crystal & space group & case & functional & result & measured \\
\hline
MgZnO2 & P3m1 & Y substituting for Mg, under -1.5% of biaxial strain in the (0001) plane, 1 in 9 & DFT (PBEsol) & lattice constant a 3.218 Å; lattice constant c 5.316 Å; mean distance from the doped site to its 4 nearest neighbours 2.112 Å; change in volume per atom 1.964 % & - \\
YScSi2O7 & No. 5 & Ga_Si defect, 1 in 6 & DFT (PBE) & lattice constant a 6.737 Å; lattice constant b 8.864 Å; lattice constant c 4.795 Å; mean distance from the doped site to its 4 nearest neighbours 1.841 Å; change in volume per atom 2.290 % & - \\
CsRb & No. 11 & - & DFT (PBEsol) & lattice constant a 5.050 Å; lattice constant b 8.376 Å; lattice constant c 9.178 Å; density 1.879 g/cm³; mean distance to the nearest neighbour 4.957 Å; β of the conventional cell 96.18 ° & - \\
sillimanite (Al2SiO5) & - & - & r2SCAN meta-GGA & lattice constant a 7.666 Å; lattice constant b 5.766 Å; lattice constant c 7.493 Å & a = 7.488, b = 7.681 Å (sillimanite, single crystal, 298 K, Pbnm setting, single-crystal X-ray diffraction, on the paper's own axes) \\
γ-GaSe & R3m & under +2% of biaxial strain in the (0001) plane & PBE+D3(BJ) & lattice constant a 3.855 Å; lattice constant c 23.44 Å & unstrained GaSe (hexagonal, c = 23.86 polytype, R3m): a = 3.74, c = 23.86 Å \\
Ti2CN & R-3m & - & DFT (PBEsol) & lattice constant a 3.006 Å; lattice constant c 29.46 Å & - \\
In3AlP2As2 & No. 160 & Ge_P defect (next to 1 Al and 3 In), 25% Ge & DFT (PBE) & lattice constant a 4.211 Å; lattice constant c 42.03 Å; mean distance from the doped site to its 4 nearest neighbours 2.664 Å; change in volume per atom 1.792 % & - \\
In2Ga2P3As & No. 35 & - & r2SCAN meta-GGA & lattice constant a 8.066 Å; lattice constant b 8.087 Å; lattice constant c 5.770 Å & - \\
Cs2Al2As2O7 & No. 5 & - & r2SCAN meta-GGA & lattice constant a 11.44 Å; lattice constant b 8.916 Å; lattice constant c 5.490 Å & - \\
YScAs2 & No. 123 & - & DFT (PBEsol) & lattice constant a 3.961 Å; lattice constant c 5.594 Å; density 5.367 g/cm³; mean distance to the nearest neighbour 2.797 Å; shortest distance between two atoms 2.797 Å & - \\
face-centered cubic Al & - & Hg_Al defect, 1 in 27 & r2SCAN meta-GGA & lattice constant a 4.012 Å; mean distance from the doped site to its 12 nearest neighbours 2.876 Å; change in volume per atom 1.732 % & - \\
Al3NO3 & No. 166 & - & DFT (PBE) & lattice constant a 5.678 Å; lattice constant c 14.11 Å & - \\